DFT results

When Si on Hf's site next to a vacancy of O in monoclinic HfO2 (P21/c) (charge +1, spin 1/2, on the O site with 3 Hf at a mean 2.08 Å, about C1 symmetry, nucleus: Hf with 6 O at 2.02 to 2.29 Å, 3.8 Å from the atom with the most spin) is calculated with DD-PBE0 on HSE06 geometries (remark: this charge is never the stable one), the Voronoi atomic spin population ρ is 0.291 electrons.
We ran CCSD(T)//ωB97X-D3(BJ) on fragmentation of a free Ag(O2CH) molecule into Ag⁺ + O2CH⁻ by inelastic electron scattering (remark: not checked against measurements) and found that its thermodynamic threshold energy at 0 K is 7.21 eV.
When the reaction F* + H* → HF(g) (recombinative desorption) at the two atoms of one dimer (Si-F and Si-H) on otherwise passivated Si(001)-(2×1):H surface (lateral cell size 2.36 nm²) is calculated with transition-state theory on HSE06-D3(BJ)//r2SCAN+rVV10 with a CCSD(T) cluster correction (remark: r2SCAN+rVV10 missed its lab check on barriers; the products lie above the transition state; the saddle may be that of another motion), the barrier-crossing rate constant at 400 °C expressed as log10(k/s⁻¹) is -8.3, the barrier-crossing rate constant at 600 °C expressed as log10(k/s⁻¹) is -3.2, the barrier-crossing rate constant at 800 °C expressed as log10(k/s⁻¹) is 0.1 and the barrier-crossing rate constant at 1000 °C expressed as log10(k/s⁻¹) is 2.3.
When a C atom (in C3H10N, which has no bond to the surface; bonded to 3 H and N) of reacted HNEtMe (turned into C3H10N (with H from the slab, with no bond to the surface)) on amorphous SiO2 with 4.1 OH per nm² (coverage 0.69 per nm²) is calculated with r2SCAN ΔSCF on r2SCAN+rVV10 geometries (remark: its lab check passed, but had no case like this; one small patch, and a learned potential made the glass; the surface is metastable, as it has a lower form; other products may be lower), the binding energy E_b of the carbon 1s level with respect to the vacuum level of the surface without adsorbates (calibrated to one measured line) is 292.39 eV.
We ran r²SCAN on a Ga dangling bond (backed by two As and one O) near the interface of Al2O3 on Ga-terminated GaAs(001) (0.7 Å into the GaAs from interface 1, the upper cation-terminated (001) face of GaAs against Al2O3) (remark: one site in one model; one charge is only metastable; the same calculation in HSE06 failed its lab check on Si and SiC) and found that its E_t − E_v (0/-1), GaAs is 0.92 eV.
We ran r²SCAN on cleavage on the (010) plane of HfSi2 (Cmcm) (C49 structure, axes c < a < b, cut between atomic planes 1.55 Å apart, with Si outermost on both sides) (remark: not checked against measurements) and found that its Griffith work of fracture after relaxation in a 1×1 in-plane cell (both fracture surfaces together) is 3.70 J/m², its unrelaxed work of separation (both surfaces combined) is 3.82 J/m², its maximum traction under rigid separation is 28.8 GPa, its opening δ at σ_max is 0.6 Å and its unrelaxed cleavage energy per broken bond is 0.53 eV.
We ran ωB97M-V//ωB97X-D3(BJ) on the gas-phase dissociation ZrCpMe2⁺ → ZrCpMe⁺ + CH3 (remark: not checked against measurements) and found that its fragmentation energy at 0 K is 2.84 eV.
In experiments on PdF2 (P42/mnm), the formation enthalpy is -495 kJ/mol (at 298 K, by solution calorimetry). We ran RPBE//rev-vdW-DF2 on palladium difluoride (Pbca, No. 61) (remark: not checked against measurements; counts from a falsely ferromagnetic state of an element; open d shells are described poorly without a U) and found that its ΔH_f is -1.01 eV/atom.
When gaseous GaF3⁺ (doublet, cation of: gallium trifluoride) is calculated with ωB97X-D3(BJ), the minimum center–ligand bond length r(Ga–F) is 1.673 Å, the max. central atom-ligand distance d(Ga-F) is 1.802 Å, the minimum F-Ga-F angle is 68 degrees and the θ_max(F–Ga–F) is 146 degrees.
We ran optB88-vdW//rev-vdW-DF2 on the reaction CH3C(CH2)C(CH3)CH2O* → CH3C(CH2)C(CH3)CHO* + H* on Ru(10-15) (remark: the same calculation in rev-vdW-DF2 missed its lab check) and found that its forward barrier E_a,fwd, referenced to the adsorbed reactant is 0.82 eV.
We ran transition-state theory with Eckart tunneling on ωB97M-V//ωB97X-D3(BJ) on the protonolysis reaction NbI5(g) + N2H4(g) → Nb(NH2NH)I4(g) + HI(g) (remark: this method missed its lab check on rates; overstated, as the saddle lies below the reactants) and found that its high-pressure-limit log₁₀(reaction efficiency per collision) at 100 °C is -0.1, its high-pressure-limit log₁₀(reaction efficiency per collision) at 200 °C is -1.0, its high-pressure-limit log₁₀(reaction efficiency per collision) at 300 °C is -2.0 and its high-pressure-limit log₁₀(reaction efficiency per collision) at 400 °C is -2.7.
When GeF3-H oxidation at the Ge-H bond (oxidant: AcOOH, solvent: water) (stepwise oxidation mechanism, 3 additional explicit waters, etchant concentration 1 mol/L) is calculated with r2SCAN-D4/SMD//B3LYP-D4 (remark: this method missed its lab check), the relative Gibbs energy of the pre-reactive complex (25 °C, separated reactants as zero) is 33.3 kJ/mol, the ΔG for forming the first intermediate, an adduct, from the separate reactants at 25 °C is -3.6 kJ/mol, the ΔG_TS2 relative to the free reactants (Ge-O bond forming, T = 25 °C) is 16.8 kJ/mol, the ΔG(IM2) relative to isolated reactants (adduct, T = 25 °C) is 2.7 kJ/mol, the Gibbs energy of the third transition state relative to the separated reactants (Ge-O forms, H-O forms, Ge-H breaks, O-O breaks and 2 H transfers, 25 °C) is 47.9 kJ/mol and the free energy of the product complex with respect to the isolated reactants at 25 °C is -396.6 kJ/mol.
When wurtzite Al0.75Sc0.25N doped with Ca on 6.25% of cation sites and charge-compensated by vacancies on 2.08% of the N sites (single-domain, fully relaxed Al33Sc12Ca3N47 supercell, one special quasi-random structure) is calculated with LDA (remark: the same calculation in r2SCAN+rVV10 missed its lab check), the piezoelectric charge constant d33 is 24.1 pm/V, the piezoelectric charge constant d31 is -8.9 pm/V, the piezoelectric charge constant d15 is -3.9 pm/V and the clamped-film piezoelectric coefficient d33,f along c is 13.36 pm/V.
We ran r²SCAN on YGa6 (P4/nbm, No. 125) (r2SCAN-relaxed structure) and found that its Sharvin conductance per unit area through the (001) plane is 0.198 ×10¹⁵ S/m², its Sharvin conductance per unit area through the (100) plane is 0.308 ×10¹⁵ S/m², its Sharvin conductance per unit area through the (110) plane is 0.353 ×10¹⁵ S/m², its Sharvin conductance per unit area through the (101) plane is 0.278 ×10¹⁵ S/m² and its Sharvin conductance per unit area through the (111) plane is 0.318 ×10¹⁵ S/m².
We ran LC-ωPBE-D3(BJ)/SMD//B3LYP-D4 on Y-O bond breaking by HF(aq) in Y2O3 modeled as an YF2(H2O)-OY(OH)2(H2O) cluster (with 3 extra explicit water molecules and 1 M etchant, route where the new group first attaches to the metal) (remark: this method missed its lab check; includes the metal's uptake of water; the metal may hold too few waters; forms with a further bridge, which can be much lower, were left out) and found that its relative Gibbs energy of the pre-reactive complex (25 °C, separated reactants as zero) is -102.4 kJ/mol, its ΔG‡(TS1) vs. separated reactants (Y–F formation, 25 °C) is -81.8 kJ/mol, its ΔG of the first intermediate (bond unbroken, new non-aqua ligand on the metal) vs. separated reactants at 25 °C is -114.1 kJ/mol, its ΔG(separated reactants → Int2) at 25 °C, with the bond still intact and a new ligand other than water on the metal is -75.3 kJ/mol, its relative Gibbs energy of TS3 (Y-O scission, 25 °C, separated reactants = 0) is -71.6 kJ/mol and its free energy of the product complex with respect to the isolated reactants at 25 °C is -84.9 kJ/mol.
We ran r2SCAN+rVV10 on the reaction O-H* + SiMe3(NMe2) → O-SiMe3* + HNMe2 (SiMe3(NMe2) = (dimethylamino)trimethylsilane) on β-phase Si3N4(0001) covered by 6.0 OH and 6.0 NH per nm² (slab cell with a surface area of 1.50 nm²) (remark: this method missed its lab check on barriers; a higher saddle may lie on the way; the saddle covers only part of the step; the slab has a lower form) and found that its activation barrier from the adsorbed state is 0.57 eV and its E_TS relative to the separated reactants is -0.37 eV.